## SnSSe in I212121
HSE06@PBE results
computed bandgap energy: 2.42 eV
measured: SnSSe (alloy, P-3m1): band gap = 1.59 eV (nanostructure, diffuse reflectance)